Calculated properties

Crystal & Symmetry & Case & lab value & Theory & Remark & Result \\
\hline
Ta2MoWS8 & - & freestanding sheet & - & WC & - & DOS near E_F (about ±0.4 eV) 0.421 states/eV per atom \\
4H-SnS2 & - & freestanding sheet, number of layers: 5 & SnS2 (P-3m1): ionisation energy 6.44 eV (single crystal, 300 K, slight surface contamination, possible band bending, XPS) & DFT-LDA & doubtful & ionization potential 6.72 eV \\
Cs2LiVS4 & Fddd & (100) surface, 5.8 Å film & - & revPBE & doubtful: the gap is so narrow that the bands may be crossed or inverted & calculated bandgap energy 0.09 eV \\
In2AlNAs2 & Imm2 & (100) surface, 5.8 Å film & - & r²SCAN & doubtful: it includes the strain energy of another functional's geometry & surface energy 0.62 J/m² \\
SnAs & I4/mmm & - & - & PBEsol+D3 & - & DOS near E_F (about ±0.4 eV) 0.391 states/eV per atom \\
NiAl & Cmmm, no. 65 & with +1.6% equibiaxial strain applied parallel to (110) & - & SCAN & - & DOS near E_F (about ±0.4 eV) 0.419 states/eV per atom \\
rock-salt BaTe & Fm-3m & (110) surface, 4.9 Å film & - & MACE-MPA-0 (machine-learned potential) & - & surface energy 0.40 J/m² \\
LiOH & P4/nmm & sheet, 4 layers & - & HSE06+D4 & - & calculated bandgap energy 5.33 eV \\
InSb & - & (110) surface plane, d_slab = 6.9 Å & ionisation energy 4.84 eV (single crystal, (110) face, 1x1 surface) & GGA-PBE & - & ionization potential 4.47 eV \\
IrPdGe & P4/nmm & neutral Ir vacancy, 24-atom cell, from the pure elements & - & LAK & doubtful: it includes the strain energy of another functional's geometry & ΔE_f 0.36 eV \\
Bi2Sb2TeSe5 & - & freestanding sheet & - & HSE06@PBE & - & ionization potential 5.81 eV \\
Hf3TiO8 & Immm & (001) surface, 10.0 Å film & - & GGA-PBEsol & - & surface energy 1.15 J/m² \\
AlVC2 & P3m1, no. 156 & (11-20) surface plane, d_slab = 6.8 Å & - & rev-vdW-DF2 & doubtful: it includes the strain energy of another functional's geometry & surface energy 2.15 J/m² \\
MgZnRh4O8 & F-43m, no. 216 & - & - & SevenNet-l3i5 (machine-learned potential) & - & bulk modulus B 167 GPa \\
Ni2B & I4/mcm, no. 140 & Ni-site Zn, substitution level 1/16 & - & DFT-LDA & doubtful: it includes the strain energy of another functional's geometry & substitution energy 0.54 eV \\
Ge5Sn & I-4m2, no. 119 & Sn-site In, substitution level 1/5 & - & GGA-PBE & - & DOS near E_F (about ±0.4 eV) 0.144 states/eV per atom \\
AlN & - & N-site Se, +0.75% (0001) epitaxial strain, dopant fraction 1/18 & undoped AlN (P63mc): band gap 6.0 eV (direct) & PBE+D3 & - & calculated largest eigenvalue gap in the neighborhood of the Fermi level 3.478 eV; calculated electronic gap between occupied and empty levels 0.000 eV \\
TiWRh2 & P4/mmm, no. 123 & (110) surface plane, d_slab = 5.9 Å & - & GGA-PBEsol & - & DOS near E_F (about ±0.2 eV) 0.960 states/eV per atom \\
KMo2AgC2 & P-6m2, no. 187 & Ag-site In, substitution level 1/4 & - & GGA-PBE & - & substitution energy -0.97 eV \\
NiCo2S4 & Fd-3m & - & - & GGA-PBEsol & - & E_f -0.59 eV atom⁻¹ \\
tetragonal YOF & P4/nmm, no. 129 & (100) surface plane, d_slab = 3.8 Å & bulk YOF (R-3m): band gap 7.2 eV (powder) & GGA-PBEsol & - & calculated bandgap energy 4.27 eV \\
TiTaAlC & P6_3mc, no. 186 & neutral vacancy on the Ti sublattice, vs. pure elements, 32 atoms/cell & - & r2SCAN+D3(BJ)-ATM & - & ΔE_f 5.20 eV \\
Li2MgPb & P63/mmc & (0001) surface, 13.0 Å film & - & RPBE & doubtful: the k-mesh, or the interpolation on it, may be too coarse & WF 2.79 eV \\
PtS2 & P-3m1, no. 164 & freestanding sheet, 1 ML & - & LAK & doubtful: it includes the strain energy of another functional's geometry & E_f -0.46 eV atom⁻¹ \\